First-principles data

crystal & space group & method & result & measured \\
\hline
In$_3$P$_2$As & I$\bar{4}$m2 & MN15-L & hole conductivity effective mass (directional harmonic mean) 0.155 m0 & - \\
Ti3C2N & Immm & LAK & computed band gap E$_g$ 0.00 eV & - \\
D022 Pt$_3$V & - & AM05+SOC & total magnetic moment per atom 0.11 Bohr magnetons per atom & saturation moment per atom = 0.025 μB (4.2 K, high-field magnetization to 150 kOe) \\
In$_5$Pd$_4$Mn & P4/mmm & LDA & computed band gap E$_g$ 0.00 eV & - \\